Simulation summary

With AM05, we obtain for Ge(Zn) in indium gallium zinc oxide (InGaZnO4) (R3m) (1 out of 4) a calculated largest energy gap near the Fermi level of 0.878 eV and a calculated gap between the highest occupied and lowest unoccupied levels of 0.572 eV. Experimentally, undoped InGaZnO4 (R-3m) has a band gap of 3.27 eV (powder, optical gap).

Calculations on Hg2ZnMgSeTe3 (Pmm2) with evGW0@PBEsol yield a calculated band-gap energy of 1.01 eV.

Calculations on Zn substituting for Ga (next to 8 Ga and 1 Ge) in Ga8Ge (C2/m) (1 in 24) with GGA-PBEsol (remark: doubtful) yield a ΔE_sub of 0.16 eV.

With MS1, we obtain for Al(Zr) in dizirconium silicide (Zr2Si) (I4/mcm) (1 out of 16) an electronic DOS in a window of about ±0.4 eV centered on the Fermi energy of 0.590 states/eV per atom.

Calculations on V2Pb2SrO8 (R-3m) with r²SCAN yield a hole effective mass (harmonic mean over directions) of 1.104 mₑ.

Calculations on a (10-10) slab of AlY6Sb2 (P-62m) (21.2 Å thick layer) with r²SCAN yield a surface energy per unit area of 0.88 J/m².

Calculations on a (010) slab of KBr2 (C2/m) (9.8 Å thick layer) with HSEsol yield a calculated band-gap energy of 3.29 eV.

With HSE, we obtain for Cu(Rh) in Co2RhNb (P4/mmm) (1 out of 8) (remark: doubtful: it includes the strain energy of another functional's geometry) a ΔE_sub of 1.32 eV.

With rVV10, we obtain for a sheet of AuNbS3 (P21/m) (1 layer) an ionization potential (IP) of 5.73 eV.

Calculations on the (100) surface of RhSnTe (P21/c) (11.8 Å film) with HSE yield an ionization potential (IP) of 5.08 eV.

Calculations on Ga3InP3As (Amm2) with r²SCAN+D4 yield a calculated largest energy gap near the Fermi level of 1.390 eV and a calculated gap between the highest occupied and lowest unoccupied levels of 1.390 eV.

With GGA-PBEsol, we obtain for Vac(Au)⁰ (next to 1 Au and 11 Cu) in Cu13Au3 (Amm2) (Au-rich limit, 32-atom supercell) a formation energy E_f of 1.55 eV.

With GGA-PBEsol, we obtain for Cd substituting for Zn in Mg2ScZn (P4mm) (1 in 8) an electronic DOS in a window of about ±0.4 eV centered on the Fermi energy of 0.694 states/eV per atom.

With GGA-PBEsol, we obtain for a (110) slab of Al4NiRh2Ru (P4mm) (10.5 Å thick layer) a work function Φ of 4.88 eV.

With HSE, we obtain for Bi substituting for Te in Cu2HgGeS3Te (Cm) (1 in 4) a calculated largest energy gap near the Fermi level of 0.299 eV.

With HSE, we obtain for Lu3YLa2O9 (P3m1) a calculated largest energy gap near the Fermi level of 5.499 eV and a calculated gap between the highest occupied and lowest unoccupied levels of 5.499 eV.

With PBEsol+U, we obtain for Ag4TeO4S (P213) a calculated largest energy gap near the Fermi level of 0.997 eV and a calculated gap between the highest occupied and lowest unoccupied levels of 0.997 eV.

Calculations on Ag(Rh) (site 1 of 5) in Rh12Ir3Fe (P4/mmm) (doped with 8.33% silver) with HSE yield an electronic DOS in a window of about ±0.4 eV centered on the Fermi energy of 0.780 states/eV per atom, an electron spin polarization in an energy window around EF of -1.79 %, a net magnetic moment of the simulation cell (spin only) of 5.708 Bohr magnetons and a largest atomic spin magnetic moment of 3.686 Bohr magnetons.

With HSE, we obtain for a 2D slab of LaAt3 an ionization potential (IP) of 6.10 eV.

With r²SCAN, we obtain for Br(Te) in PdTeI (P42/mmc) (1 out of 8) an electronic DOS in a window of about ±0.4 eV centered on the Fermi energy of 0.439 states/eV per atom.

Calculations on the (110) surface of Gd2AgZn (P4/mmm) (10.1 Å film) with HISS yield a calculated band-gap energy of 0.00 eV.

With BEEF-vdW, we obtain for a (100) slab of ScSr2O3Cl (P4/nmm) (10.2 Å thick layer) (remark: doubtful: it includes the strain energy of another functional's geometry) a surface energy per unit area of 0.79 J/m².

With r²SCAN, we obtain for In(i)⁰ in InLa2MgN (P4/mmm) (30-atom supercell) an electronic DOS in a window of about ±0.4 eV centered on the Fermi energy of 0.394 states/eV per atom.

With HSE, we obtain for Pt substituting for Ag in La6AuAg (C2/m) (1 in 4) an electronic DOS in a window of about ±0.4 eV centered on the Fermi energy of 1.103 states/eV per atom.

Calculations on Vac(Ge)⁰ in GeSi2C2Sn (P63mc) (36-atom supercell) with r²SCAN+SOC yield an electronic DOS in a window of about ±0.4 eV centered on the Fermi energy of 0.119 states/eV per atom.

With GGA-PBEsol, we obtain for Zn3CdS3Te (Cm) (remark: doubtful: the gap is so narrow that the bands may be inverted) a me* of 0.12 mₑ.

With rMS-RPBEl, we obtain for Vac(Ir)⁰ (next to 8 Ir and 4 Pt) in PtIr6Fe (P4/mmm) (32-site supercell, all Δμ = 0 relative to the elemental phases) (remark: doubtful: it includes the strain energy of another functional's geometry) a formation energy E_f of 1.30 eV.

Calculations on Vac(Rh)⁰ in SnZn2Rh4Si (P4/mmm) (32-site supercell, all Δμ = 0 relative to the elemental phases) with HSE (remark: doubtful: it includes the strain energy of another functional's geometry) yield a formation energy E_f of 1.67 eV.

Calculations on Zr4SiGe7 (Cm) with r²SCAN+SOC yield an atomic volume of 18.1 Å3/atom.

With GGA-PBEsol, we obtain for ZnCd3STe3 (R3m) a calculated minimum direct band gap of 0.260 eV.

Calculations on Mo(Al) in delafossite silver aluminium oxide (R-3m) (1 out of 7) with HSE (remark: doubtful: two programs disagree under PBEsol) yield a largest atomic spin magnetic moment of 2.497 Bohr magnetons.

Calculations on a (110)-oriented slab of AlCuNiIr (thickness of about 8 Å, with substitution of the outermost Al by Pt) with r²SCAN yield a calculated band-gap energy of 0.00 eV.